DFT results

We ran PBEsol on Co₃CuRu in R3m and found that its cell volume per atom is 11 Å³ per atom.

We ran HSE06+D3 on C₇H₄Cl₂O in P2₁ (+3% biaxial strain in the (001) plane) and found that its a-axis length is 4.017 Å, its b-axis lattice constant is 15.34 Å, its unit-cell parameter c is 6.020 Å, its mass density is 1.567 g/cc, its average distance from each atom to its closest neighbor is 1.250 Å and its minimum first-shell coordination distance d_min of H is 1.082 Å. Experimentally, C7H4Cl2O (P21) has a = 3.809, b = 14.889, c = 6.201 Å (single crystal, 120 K, single-crystal X-ray diffraction, on the paper's own axes).

When Nb₂PdS₄ in C2/m is calculated with SOGGA, the cell volume per atom is 17 Å³ per atom.

When C16H14IN3Se2 in P1 is calculated with r2SCAN+D3(BJ), the computed lowest direct band-gap energy E_dir is 2.930 eV.

We ran PBEsol on NiPt₅ in P4/mmm (remark: doubtful) and found that its magnetic moment per atom is 0.2 μB/atom.

When AgF₆Pt in R3̄ is calculated with r2SCAN, the DOS within ~0.2 eV of E_F is 1.015 states/eV per atom.

We ran PET-MAD-S 1.6 (machine-learned potential) on MgCdHg2S4 in P4mm and found that its K_0 is 71 GPa.

When C₁₀H₈Br₂F₂Sb₂Pt in P1̄ is calculated with HSE06+D3(BJ), the computed bandgap energy is 0.7 eV.

We ran PBEsol on CSc₂SnZn in P4/mmm and found that its cell volume per atom is 17 Å³ per atom.

We ran HSE12s+SOC on Ag₆Au₃In₂ in C2/m and found that its cell volume per atom is 18 Å³ per atom.

We ran HSE06 on SrRh2SiGe in I4mm and found that its E_f is -1.0 eV per atom.

We ran PBEsol on Pb4SSe2Te in P2/m and found that its E_f is -0.5 eV per atom.

We ran r2SCAN on Ir₂Ti in Cmcm and found that its cell volume per atom is 15 Å³ per atom.

We ran HSE06+D3(BJ) on C₄H₄N₈O₂ in P2₁/c (at 6 GPa) and found that its computed bandgap energy is 3.2 eV.

We ran PET-OMat-S (machine-learned potential) on Ni₂PtSi₄Ti in Pm and found that its lowest optical phonon frequency at Γ (imaginary shown as negative) is 107.8 1/cm.

When Ge₂SeSn₂Te₃ in Cm (+1.5% shear strain between [010] and [001]) is calculated with r2SCAN, the E_strain is 0.603 meV/atom and the shear stress component is 0.432 GPa.

When Bi₂GaIn in I4̄2d (+3.6% biaxial strain in the (001) plane) is calculated with PET-OMAD-S (machine-learned potential), the cell volume per atom is 35 Å³ per atom.

We ran r2SCAN on MgTaCo2 in Fm-3m and found that its cell volume per atom is 14 Å³ per atom.

We ran PBEsol on TiCuPd in P6/mmm and found that its cell volume per atom is 14 Å³ per atom.

We ran LDA on AlAuSr₂ in R3m (on the lattice of Sr2RhAl) and found that its DOS within ~0.2 eV of E_F is 1.087 states/eV per atom and its average Fermi velocity is 2.829 10⁵ m/s.

We ran r2SCAN0 on GeO₅PbTi in C2/c (at 16 GPa) and found that its computed bandgap energy is 3.7 eV.

We ran PBEsol on CdO₂Se₂Sr₂Zn in P3m1 and found that its E_f is -1.7 eV per atom.

We ran PET-OMat-S (machine-learned potential) on AlCo₃Mo₂ in P6₃/mmc and found that its G_VRH is 121.0 GPa, its E_VRH is 306.5 GPa, its energy difference ΔE with respect to the Cmmm phase is -62.44 meV/atom, its ν_VRH is 0.266, its polycrystalline longitudinal sound velocity is 6.567 km/s and its polycrystalline transverse sound velocity is 3.706 km/s.

We ran PET-OMat-S (machine-learned potential) on CrRh5 in P4/mmm and found that its G_VRH is 141.8 GPa, its E_VRH is 354.9 GPa, its elastic constant C11 is 460.6 GPa, its elastic constant C12 is 88.68 GPa, its elastic constant C13 is 162.6 GPa and its elastic constant C33 is 389.5 GPa.

When Nb3MnFe2 in P4/mmm is calculated with optB88-vdW (remark: doubtful), the DOS within ~0.2 eV of E_F is 0.735 states/eV per atom and the largest on-site spin moment is 1.168 μB.

We ran SevenNet-l3i5 (machine-learned potential) on Ge2OF2 in P42/nmc (remark: doubtful: it relaxed to a cell whose proportions differ from the given one's by over 8%) and found that its E_f is -1.7 eV per atom.

When CrTa₇ in C2/m is calculated with PET-OMat-S (machine-learned potential), the cell volume per atom is 17 Å³ per atom.

When Br₂Cl₄K₂Zr in I4/m is calculated with HSE06, the elastic constant C33 is 17.87 GPa, the elastic constant C44 is 5.49 GPa, the ν_VRH is 0.268, the polycrystalline longitudinal sound velocity is 2.304 km/s, the polycrystalline transverse sound velocity is 1.298 km/s and the Debye temperature Θ_D from the average sound velocity is 135.6 K.

When AlFe₆Ir in R3̄m is calculated with r2SCAN+rVV10 (remark: doubtful: it includes the strain energy of another functional's geometry), the E_f is -0.2 eV per atom.

When LiIn2AsS2 in I-4m2 is calculated with r2SCAN, the mass density is 4.231 g/cc, the average distance from each atom to its closest neighbor is 2.493 Å, the a-axis length is 4.142 Å, the unit-cell parameter c is 17.19 Å and the mean bond length between the Li site and its 4 nearest neighbours is 2.444 Å.

When BaYPt4 in F-43m is calculated with LDA (remark: doubtful: it includes the strain energy of another functional's geometry), the E_f is -0.8 eV per atom.

We ran HSE06 on Ni₂PtRu₇ in P3m1 (remark: doubtful: it includes the strain energy of another functional's geometry) and found that its E_f is 0.1 eV per atom.